Computed values

Compound & Symmetry & System & Method & Remark & Result & measured \\
\hline
zinc blende ZnO doped with Ce on 2.08% of cation sites, charge-compensated by cation vacancies on 2.08% of cation sites & - & zero pressure, one Zn46CeO48 SQS & GGA-PBEsol & not checked against measurements & a-axis lattice constant 4.549 Å & - \\
B1-phase ZnO with Zr occupying 2.08% of the cation sites and 2.08% of the cation sites vacant for charge compensation & - & zero pressure, one Zn46ZrO48 SQS & GGA-PBEsol & not checked against measurements & a-axis lattice constant 4.271 Å & - \\
perovskite-type SrTiO3/LaScO3 superlattice with (001) interfaces & - & 1/1 superlattice, fully relaxed, space group Pc, pseudocubic axes with a ≤ b & LDA & not checked against measurements & a-axis lattice constant 3.931 Å; lattice parameter b 3.931 Å; cell length c 3.928 Å; V_cell/Z 60.71 Å3; mean interoctahedral B–X–B bond angle 157.3 deg; largest deviation of α, β or γ from 90° 0.1 deg & - \\
layered hexagonal (held flat) GaN with Dy on 4.17% of the cation sites & - & stress-free, one quasi-random Ga46Dy2N48 cell & r2SCAN+rVV10 & not checked against measurements & a-axis lattice constant 3.332 Å; c-axis length 4.708 Å & - \\
zb-AlN:Be,Si with Be on 4.17% and Si on 4.17% of cation sites & - & zero pressure, one Al44Be2Si2N48 SQS & GGA-PBEsol & not checked against measurements & a-axis lattice constant 4.353 Å & - \\
(Ca, Zr) co-doped layered hexagonal AlN with 16.7% Ca and 16.7% Zr on the cation sites, layers held flat & - & epitaxially strained to the (0001) plane of the wurtzite phase at 0% biaxial strain, single Al32Ca8Zr8N48 SQS & GGA-PBEsol & not checked against measurements & a-axis lattice constant 3.310 Å; c-axis length 4.623 Å & - \\
tetragonal SiO2 & P4_2/mnm, tetragonal & rutile phase & GGA-PBEsol & - & cell parameter a 4.197 Å; unit cell dimension c 2.681 Å & a = 4.176, c = 2.664 Å (polycrystal, X-ray diffraction) \\
BaZrO3 in the perovskite structure with 1 Ga and 1 F substituting for Zr and O, respectively, per 8 f.u. & - & lowest-energy configuration found, zero stress, space group P4, pseudocubic axes with a ≤ b ≤ c & r2SCAN+rVV10 & not checked against measurements & a-axis lattice constant 4.159 Å; lattice parameter b 4.159 Å; cell length c 4.198 Å; V_cell/Z 72.64 Å3; mean interoctahedral B–X–B bond angle 176.4 deg & - \\
perovskite BaTiO3 with 1 Mg substituting for Ti and 1 O vacancy per 8 formula units & - & most favorable arrangement found, cell and ions relaxed, space group Cm (No. 8), referred to pseudo-cubic axes a ≤ b ≤ c & LDA & not checked against measurements & a-axis lattice constant 3.940 Å; lattice parameter b 3.940 Å; cell length c 3.979 Å; V_cell/Z 61.78 Å3; mean interoctahedral B–X–B bond angle 174.0 deg & - \\
Sr/Hf co-substituted wurtzite GaN with cation-site fractions of 8.33% Sr and 8.33% Hf & - & zero pressure, one Ga40Sr4Hf4N48 SQS & r2SCAN+rVV10 & not checked against measurements & a-axis lattice constant 3.277 Å; c-axis length 5.257 Å & - \\
polar orthorhombic (Pca21) ZrO2 with Si on 3.12% of the cation sites and Ti on 3.12% of the cation sites & - & stress-free, one quasi-random Zr30SiTiO64 cell & LDA & not checked against measurements; the polar phase is strongly distorted & a-axis lattice constant 5.204 Å; lattice constant b 5.016 Å; c-axis length 5.026 Å & - \\
Dy/Ta co-substituted rutile TiO2 (1 Dy and 1 Ta per 16 f.u., each replacing one Ti) & - & most stable of the configurations tested, unstressed, monoclinic Cm, axes as in ideal rutile with a ≤ b & LDA & not checked against measurements; the rutile cell can't hold a distortion that may lower it & a-axis lattice constant 4.584 Å; lattice parameter b 4.584 Å; cell length c 2.965 Å; V_cell/Z 31.15 Å3; largest deviation of α, β or γ from 90° 0.4 deg & - \\
perovskite SrZrO3 with 2 Y substituting for Sr and 1 Sr vacancy per 8 formula units & - & lowest-energy ordering sampled, stress-free Pm structure, pseudocubic axes labeled so that a ≤ b ≤ c & LDA & not checked against measurements & a-axis lattice constant 3.994 Å; lattice parameter b 4.023 Å; cell length c 4.035 Å; V_cell/Z 64.82 Å3; mean interoctahedral B–X–B bond angle 150.6 deg; largest deviation of α, β or γ from 90° 1.2 deg & - \\
In/Ta co-substituted rutile TiO2 (1 In and 1 Ta per 16 f.u., each replacing one Ti) & - & most stable of the configurations tested, unstressed, monoclinic Cm, axes as in ideal rutile with a ≤ b & LDA & not checked against measurements; the rutile cell can't hold a distortion that may lower it & a-axis lattice constant 4.584 Å; lattice parameter b 4.584 Å; cell length c 2.948 Å; V_cell/Z 30.97 Å3; largest deviation of α, β or γ from 90° 0.1 deg & - \\
zb-GaN:Be,Ti with Be on 8.33% and Ti on 8.33% of cation sites & - & zero pressure, one Ga40Be4Ti4N48 SQS & LDA & not checked against measurements & a-axis lattice constant 4.423 Å & - \\
perovskite SrTiO3 with 1 In and 1 Nb both substituting for Ti per 8 formula units & - & lowest-energy configuration found, zero stress, space group P1, pseudocubic axes with a ≤ b ≤ c & LDA & not checked against measurements & a-axis lattice constant 3.891 Å; lattice parameter b 3.899 Å; cell length c 3.899 Å; V_cell/Z 59.14 Å3; mean interoctahedral B–X–B bond angle 166.4 deg; largest deviation of α, β or γ from 90° 0.3 deg & - \\
h-BN-like AlN with 6.25% Si and 2.08% compensating vacancies on the cation sublattice, constrained to be planar & - & epitaxially strained to the (0001) plane of the wurtzite phase at -1% biaxial strain, single Al44Si3N48 SQS & r2SCAN+rVV10 & not checked against measurements & a-axis lattice constant 3.064 Å; c-axis length 4.493 Å & - \\
zb-AlN:Sr,Ti with Sr on 8.33% and Ti on 8.33% of cation sites & - & zero pressure, one Al40Sr4Ti4N48 SQS & LDA & not checked against measurements & a-axis lattice constant 4.443 Å & - \\
Zn/Ge co-doped rocksalt GaN with 25% Zn and 25% Ge on the cation sites & - & zero pressure, one Ga24Zn12Ge12N48 SQS & GGA-PBEsol & not checked against measurements & a-axis lattice constant 4.237 Å & - \\
anatase-based superlattice with TiO2 and GeO2 layers parallel to the (100) plane & - & 2 and 1 cation planes in turn, stress-free, space group Imma, the ideal anatase cell's axes & r2SCAN+rVV10 & not checked against measurements & a-axis lattice constant 3.728 Å; lattice parameter b 3.770 Å; cell length c 9.419 Å; V_cell/Z 33.09 Å3 & - \\
zb-AlN:Mg,W with Mg on 25% and W on 8.33% of cation sites & - & zero pressure, one Al32Mg12W4N48 SQS & GGA-PBEsol & not checked against measurements & a-axis lattice constant 4.491 Å & - \\
wurtzite ZnO doped with Li on 4.17% of cation sites and charge-compensated by vacancies on 2.08% of the O sites & - & zero pressure, one Zn46Li2O47 SQS & LDA & not checked against measurements & a-axis lattice constant 3.192 Å; c-axis length 5.150 Å & - \\
rock salt AlN with Mg on 8.33% of the cation sites and Sn on 8.33% of the cation sites & - & stress-free, one quasi-random Al40Mg4Sn4N48 cell & r2SCAN+rVV10 & not checked against measurements & a-axis lattice constant 4.113 Å & - \\
polar orthorhombic (Pca21) HfO2 with Gd on 12.5% of the cation sites and F on 6.25% of the anion sites & - & stress-free, one quasi-random Hf28Gd4O60F4 cell & LDA & not checked against measurements & a-axis lattice constant 5.216 Å; lattice constant b 5.031 Å; c-axis length 5.064 Å & - \\